trigonal Na3In3SeS5 (P31m, No. 157) | HSE06 | calculated bandgap energy 2.7 eV
orthorhombic ordered Ti0.5Hf0.5 (Pmma, No. 51) | r2SCAN (remark: doubtful: it relaxed to a cell whose proportions differ from the given one's by over 8%) | formation energy 0.0 eV per atom
trigonal HfSn2S4Se2 (P-3m1, No. 164) | BEEF-vdW | calculated direct gap Eg,dir 1.298 eV
tetragonal SrMgAgSn2 (I-4m2, No. 119), uniaxially strained by -1.5% along [001] | AM05 | mean atomic volume 26 Å3/atom
MgTiN2 (I41/amd) | PBEsol (remark: without LO-TO splitting) | highest phonon wavenumber at q = 0 (without LO–TO splitting) 590 cm^-1
AgY2AsTe2 (I-4m2) | HSE06 | calculated direct gap Eg,dir 1.980 eV | mh* (harmonic average over directions) 0.685 m_e
orthorhombic WTi2C3 (Amm2, No. 38) | RPA@PBEsol (remark: doubtful: it includes the strain energy of another functional's geometry) | formation energy -0.1 eV per atom
monoclinic YBiS2Se (P2/m, No. 10) | r2SCAN+D3(BJ) | average distance from Bi to its 6 nearest neighbors 2.884 Å | average distance from Y to its 6 nearest neighbors 2.829 Å
tetragonal Ga3PSb2 (I-4m2, No. 119), under 1 GPa pressure | r2SCAN | frequency of the lowest Γ-point optical mode (negative values denote imaginary frequencies) 67.18 cm^-1 | isotropic average of the lattice thermal conductivity tensor at 300 K 20.84 W/m-K | κL perpendicular to c at 300 K 22.69 W/m-K | mean phonon thermal conductivity κph at 300 K, excluding phonon-isotope scattering 21.36 W/m-K
GaAl2P3 (I-4m2), -1.2% uniaxial strain along [001] | HSE06 | calculated bandgap energy 2.2 eV
monoclinic ordered Ta0.5Nb0.5OI2 (Cm, No. 8) | HSE06+D3 | mean atomic volume 27 Å3/atom
rhombohedral ordered BeMgSe1.5Te0.5 (R3m, No. 160), uniaxially strained by -1% along [1-100] | DD-RSH-CAM | calculated bandgap energy 2.6 eV
As2Se3 (P-3m1) | HSE06+D3 | calculated bandgap energy 1.0 eV [experiment: As2Se3 (amorphous): optical gap 1.76 eV (298 K, Tauc gap)]
orthorhombic V6Mo3ZnSn2 (Immm, No. 71) | PBEsol | frequency of the lowest Γ-point optical mode (negative values denote imaginary frequencies) 49.60 cm^-1
α-PbO2-type GeO2 | PET-OMAD-S (machine-learned potential) | frequency of the lowest Γ-point optical mode (negative values denote imaginary frequencies) 189.0 cm^-1
tetragonal Ni3RhZr8 (P422, No. 89) | r2SCAN | mean atomic volume 19 Å3/atom
monoclinic ZnGa2SiAsP3 (Cm, No. 8) | HSE06 | calculated bandgap energy 2.1 eV
tetragonal BeAg2I4 (I-42m, No. 121) | PET-OMAD-S (machine-learned potential) | bulk modulus K 16 GPa
rhombohedral Pb2GeSi2 (R-3m, No. 166) | PBEsol | formation energy 0.3 eV per atom
triclinic Au5Ge (P-1, No. 2) | HSE12 | DOS within ~0.4 eV of EF 0.257 states/eV per atom
tetragonal Ta5V (P4/mmm, No. 123), uniaxially strained by +1.5% along [110] | PBEsol | DOS within ~0.2 eV of EF 1.432 states/eV per atom | strain energy per atom 2.114 meV/atom | longitudinal stress in uniaxial tension (+) or compression (−) 2.521 GPa
monoclinic ordered Ba0.5Sr0.5ScSe3 (Cm, No. 8) | HSE06 | calculated bandgap energy 2.5 eV
cubic RbNaO (F-43m, No. 216) | r2SCAN | calculated bandgap energy 1.8 eV
orthorhombic Ti3S (Cmcm, No. 63) | MACE-MPA-0 (machine-learned potential) | bulk modulus K 140 GPa
tetragonal TaCuGe2 (P4/nmm, No. 129) | TM (remark: doubtful: the cell isn't fully relaxed) | DOS within ~0.2 eV of EF 0.249 states/eV per atom
trigonal Si2MoVN4 (P3m1, No. 156) | LDA | calculated bandgap energy 0.0 eV
Sc2Ga3N5 (Imm2) | PBEsol | mh* (harmonic average over directions) 0.750 m_e | Voigt–Reuss–Hill shear modulus 64.32 GPa | E_Hill 170.8 GPa | ν (Hill average) 0.328 | longitudinal sound velocity vl (polycrystalline) 7.146 km/s
rhombohedral ordered Mg0.25Hg0.25Zn0.5S (R3m, No. 160), (0001) in-plane biaxial strain of +2.4% | PET-MAD-S 1.6+D3(BJ) (machine-learned potential) (remark: without LO-TO splitting) | highest phonon wavenumber at q = 0 (without LO–TO splitting) 379 cm^-1
rhombohedral ordered In0.6Ga0.2Al0.2N (R3m, No. 160) | B3LYP | calculated bandgap energy 1.6 eV
trigonal MgCd3Zn2Se6 (P3m1, No. 156), +2.4% biaxial strain in (11-20), no Poisson relaxation | PET-OMat-S (machine-learned potential) | frequency of the lowest Γ-point optical mode (negative values denote imaginary frequencies) 25.00 cm^-1
rhombohedral K3Ag3P2 (R-3m, No. 166) | PBEsol (remark: doubtful) | average ε∞ 8.033 | long-wavelength refractive index n∞ averaged over polarisation directions 2.834
alpha-CdSO4, under 4 GPa pressure | SCAN+rVV10 | mean atomic volume 11 Å3/atom [experiment: CdSO4 (Pmn21) at ambient pressure: volume 12.12 Å³/atom (diffraction)]